compound & space group & observed & functional & remark & result \\
\hline
SiO$_2$ (silicon dioxide) & I4$_1$/amd, no. 141 & SiO2 (amorphous): longitudinal speed of sound = 5968 m/s (293 K, fused silica), transverse speed of sound = 3764 m/s (293 K); SiO2 (amorphous, fused quartz): Debye temperature = 496 K (from elastic constants, ultrasonic); SiO2 (amorphous, vitreous): Poisson's ratio = 0.17 (298 K) & DFT-r2SCAN & - & C33 379.2 GPa; C44 178.1 GPa; Poisson's ratio (Hill) 0.229; longitudinal sound speed in the polycrystalline material 11.07 km s⁻¹; speed of sound (shear waves, polycrystal) 6.567 km s⁻¹; θ$_D$ from the mean sound velocity 1059 K \\
Sr$_2$PdGa$_3$ & P$\bar{6}$m2, no. 187 & - & DFT-PBEsol & - & C33 47.86 GPa; C44 26.13 GPa; direction-averaged ω$_p$ 4.645 eV; ħω_p,ab 4.970 eV; c-axis Drude plasma frequency 3.914 eV; product of resistivity and electron mean free path, averaged over directions 13.63 10⁻¹⁶ Ω m² \\
CaY2InC & P4/mmm & - & DFT-PBEsol & - & C33 116.8 GPa; C44 44.36 GPa; direction-averaged ω$_p$ 2.494 eV; ħω_p,ab 2.620 eV; product of resistivity and electron mean free path, averaged over directions 20.07 10⁻¹⁶ Ω m²; basal-plane ρλ 18.34 10⁻¹⁶ Ω m² \\
GaN (gallium(III) nitride) & P4$_2$/mnm, no. 136 & GaN (P63mc): Poisson's ratio = 0.183 (298 K), microindentation hardness = 12 GPa (300 K), longitudinal speed of sound = 7.8 km/s (from the single-crystal elastic constants), transverse speed of sound = 4.444 km/s (single crystal, average of measured single-crystal elastic constants) & DFT-r2SCAN & - & C33 393.7 GPa; C44 90.78 GPa; Poisson's ratio (Hill) 0.293; Vickers hardness H$_V$ from an empirical formula 13.44 GPa; longitudinal sound speed in the polycrystalline material 7.226 km s⁻¹; speed of sound (shear waves, polycrystal) 3.912 km s⁻¹ \\
AlPbO$_3$ & P$\bar{3}$1m, no. 162 & - & DFT-PBEsol & - & C33 113.1 GPa; C44 13.06 GPa; Poisson's ratio (Hill) 0.319 \\
Rb$_4$SeTe & R$\bar{3}$m, no. 166 & - & DFT-PBEsol & - & C33 21.92 GPa; C44 6.79 GPa; Poisson's ratio (Hill) 0.309; longitudinal sound speed in the polycrystalline material 2.590 km s⁻¹; speed of sound (shear waves, polycrystal) 1.362 km s⁻¹; θ$_D$ from the mean sound velocity 126.6 K \\
Na$_3$IF$_2$ & P$\bar{3}$m1, no. 164 & - & DFT-PBEsol & - & C33 36.61 GPa; C44 18.94 GPa; Poisson's ratio (Hill) 0.286; longitudinal sound speed in the polycrystalline material 3.749 km s⁻¹; speed of sound (shear waves, polycrystal) 2.054 km s⁻¹; θ$_D$ from the mean sound velocity 257.5 K \\
In$_2$SiSTe$_2$ & P3m1, no. 156 & - & DFT-PBEsol & doubtful: it relaxed to a cell whose proportions differ from the given one's by over 8% & C33 44.44 GPa; C44 10.76 GPa; Poisson's ratio (Hill) 0.368; longitudinal sound speed in the polycrystalline material 3.191 km s⁻¹; speed of sound (shear waves, polycrystal) 1.459 km s⁻¹; θ$_D$ from the mean sound velocity 167.8 K \\
TaCoAl$_5$ & P4/mmm, no. 123 & - & DFT-HSE06 & - & C33 274.1 GPa; C44 75.46 GPa; Poisson's ratio (Hill) 0.252; longitudinal sound speed in the polycrystalline material 6.499 km s⁻¹; speed of sound (shear waves, polycrystal) 3.742 km s⁻¹; θ$_D$ from the mean sound velocity 500.9 K \\
Ta$_2$NbMo$_3$C$_3$ & P3m1, no. 156 & - & DFT-PBEsol & - & C33 499.3 GPa; C44 133.1 GPa; Poisson's ratio (Hill) 0.257; longitudinal sound speed in the polycrystalline material 6.589 km s⁻¹; speed of sound (shear waves, polycrystal) 3.767 km s⁻¹; θ$_D$ from the mean sound velocity 530.8 K \\
Zr$_2$CN$_4$ & P$\bar{3}$m1, no. 164 & - & DFT-PBEsol & - & C33 319.7 GPa; C44 15.13 GPa; Poisson's ratio (Hill) 0.408; longitudinal sound speed in the polycrystalline material 6.688 km s⁻¹; speed of sound (shear waves, polycrystal) 2.639 km s⁻¹; θ$_D$ from the mean sound velocity 385.1 K \\
RbLiPdF$_6$ & P312, no. 149 & - & DFT-PBEsol & - & C33 44.40 GPa; C44 13.46 GPa; Poisson's ratio (Hill) 0.305; longitudinal sound speed in the polycrystalline material 3.467 km s⁻¹; speed of sound (shear waves, polycrystal) 1.837 km s⁻¹; θ$_D$ from the mean sound velocity 241.3 K \\
CaNbNO2 & I4cm & - & DFT-PBEsol & - & C33 233.2 GPa; C44 20.54 GPa; highest Γ-point phonon frequency of the simulation cell 912.8 cm-1; Poisson's ratio (Hill) 0.343 \\
SrTl$_2$O$_2$ & R$\bar{3}$m, no. 166 & - & rev-vdW-DF2 & - & C33 38.85 GPa; C44 15.92 GPa \\
Ni$_5$SnSb & P4/mmm, no. 123 & - & DFT-PBEsol & - & C33 225.2 GPa; C44 71.96 GPa; Poisson's ratio (Hill) 0.356; longitudinal sound speed in the polycrystalline material 5.065 km s⁻¹; speed of sound (shear waves, polycrystal) 2.393 km s⁻¹; θ$_D$ from the mean sound velocity 334.9 K \\
Cd$_6$SeS$_5$ & P$\bar{6}$2m, no. 189 & - & DFT (LDA) & - & C33 166.7 GPa; C44 11.60 GPa; Poisson's ratio (Hill) 0.406; longitudinal sound speed in the polycrystalline material 4.331 km s⁻¹; speed of sound (shear waves, polycrystal) 1.725 km s⁻¹; θ$_D$ from the mean sound velocity 215.2 K \\
Hf3ZrCN2 & I4mm & - & DFT-PBEsol & - & C33 383.9 GPa; C44 127.9 GPa; Poisson's ratio (Hill) 0.272; longitudinal sound speed in the polycrystalline material 5.718 km s⁻¹; speed of sound (shear waves, polycrystal) 3.201 km s⁻¹; θ$_D$ from the mean sound velocity 446.2 K \\
zircon-type scandium orthovanadate & I4$_1$/amd, no. 141 & - & DFT-PBEsol & - & C33 308.0 GPa; C44 27.58 GPa; Poisson's ratio (Hill) 0.367; longitudinal sound speed in the polycrystalline material 7.683 km s⁻¹; speed of sound (shear waves, polycrystal) 3.522 km s⁻¹; θ$_D$ from the mean sound velocity 521.2 K \\
Nb$_2$Ru & P$\bar{3}$m1, no. 164 & - & DFT-PBEsol & - & C33 342.8 GPa; C44 119.1 GPa; Poisson's ratio (Hill) 0.319; longitudinal sound speed in the polycrystalline material 6.070 km s⁻¹; speed of sound (shear waves, polycrystal) 3.132 km s⁻¹; θ$_D$ from the mean sound velocity 414.3 K \\
Sc4Cu4O4SSe3 & P4mm & - & DFT-PBEsol & - & C33 140.5 GPa; C44 18.00 GPa; Poisson's ratio (Hill) 0.342; longitudinal sound speed in the polycrystalline material 5.177 km s⁻¹; speed of sound (shear waves, polycrystal) 2.537 km s⁻¹; θ$_D$ from the mean sound velocity 351.4 K \\
CuAlBr4 & I-4 & - & LDA+U & - & C33 31.54 GPa; C44 16.00 GPa; Poisson's ratio (Hill) 0.254; longitudinal sound speed in the polycrystalline material 2.643 km s⁻¹; speed of sound (shear waves, polycrystal) 1.517 km s⁻¹; θ$_D$ from the mean sound velocity 169.1 K \\
BaCaPdGa & R3m, no. 160 & - & DFT-PBEsol & - & C33 18.51 GPa; C44 7.25 GPa; direction-averaged ω$_p$ 3.347 eV; ħω_p,ab 3.628 eV; c-axis Drude plasma frequency 2.700 eV; product of resistivity and electron mean free path, averaged over directions 18.84 10⁻¹⁶ Ω m² \\
LaScAs & P4/nmm, no. 129 & - & DFT-PBEsol & - & C33 123.3 GPa; C44 20.62 GPa; direction-averaged ω$_p$ 3.038 eV; ħω_p,ab 3.339 eV; c-axis Drude plasma frequency 2.323 eV; product of resistivity and electron mean free path, averaged over directions 15.73 10⁻¹⁶ Ω m² \\
Sc$_3$AlN & P6$_3$/mmc, no. 194 & - & DFT-PBEsol & - & C33 207.8 GPa; C44 39.92 GPa; Poisson's ratio (Hill) 0.220; longitudinal sound speed in the polycrystalline material 7.034 km s⁻¹; speed of sound (shear waves, polycrystal) 4.213 km s⁻¹; θ$_D$ from the mean sound velocity 536.9 K \\
Sr$_3$Sc$_2$O$_5$Te & P4/mmm, no. 123 & - & DFT-PBEsol & - & C33 110.3 GPa; C44 40.96 GPa; Poisson's ratio (Hill) 0.272; longitudinal sound speed in the polycrystalline material 5.517 km s⁻¹; speed of sound (shear waves, polycrystal) 3.090 km s⁻¹; θ$_D$ from the mean sound velocity 398.9 K \\
MoPt3Al2 & P4/mmm & - & DFT-HSE06 & - & C33 329.1 GPa; C44 101.0 GPa; Poisson's ratio (Hill) 0.321; longitudinal sound speed in the polycrystalline material 5.117 km s⁻¹; speed of sound (shear waves, polycrystal) 2.629 km s⁻¹; θ$_D$ from the mean sound velocity 359.9 K \\
Ta$_2$Ru$_3$Al & P4/mmm, no. 123 & - & DFT-HSE06 & - & C33 417.4 GPa; C44 116.4 GPa; Poisson's ratio (Hill) 0.315; longitudinal sound speed in the polycrystalline material 5.595 km s⁻¹; speed of sound (shear waves, polycrystal) 2.908 km s⁻¹; θ$_D$ from the mean sound velocity 394.8 K \\
B$_2$PSb & I$\bar{4}$2d, no. 122 & - & DFT-r2SCAN & - & C33 261.9 GPa; C44 149.3 GPa; Poisson's ratio (Hill) 0.142; Vickers hardness H$_V$ from an empirical formula 19.12 GPa; longitudinal sound speed in the polycrystalline material 7.797 km s⁻¹; speed of sound (shear waves, polycrystal) 5.037 km s⁻¹ \\
GaAlNP & R3m & - & DFT-PBEsol & - & C33 259.3 GPa; C44 50.89 GPa; Poisson's ratio (Hill) 0.293; Vickers hardness H$_V$ from an empirical formula 8.325 GPa; longitudinal sound speed in the polycrystalline material 6.984 km s⁻¹; speed of sound (shear waves, polycrystal) 3.782 km s⁻¹ \\
Li$_3$H$_2$F & P$\bar{3}$m1, no. 164 & - & vdW-DF-cx & - & C33 118.0 GPa; C44 43.20 GPa; Poisson's ratio (Hill) 0.120; longitudinal sound speed in the polycrystalline material 8.901 km s⁻¹; speed of sound (shear waves, polycrystal) 5.847 km s⁻¹; θ$_D$ from the mean sound velocity 934.4 K \\
La$_2$CaAl & P4mm, no. 99 & - & DFT-PBEsol & - & C33 31.76 GPa; C44 28.38 GPa; direction-averaged ω$_p$ 3.235 eV; ħω_p,ab 3.478 eV; c-axis Drude plasma frequency 2.683 eV; product of resistivity and electron mean free path, averaged over directions 17.15 10⁻¹⁶ Ω m² \\
MgYAu2Hg2 & P-3m1 & - & DFT-PBEsol & - & C33 106.2 GPa; C44 13.45 GPa; Poisson's ratio (Hill) 0.407; longitudinal sound speed in the polycrystalline material 3.036 km s⁻¹; speed of sound (shear waves, polycrystal) 1.204 km s⁻¹; θ$_D$ from the mean sound velocity 147.9 K \\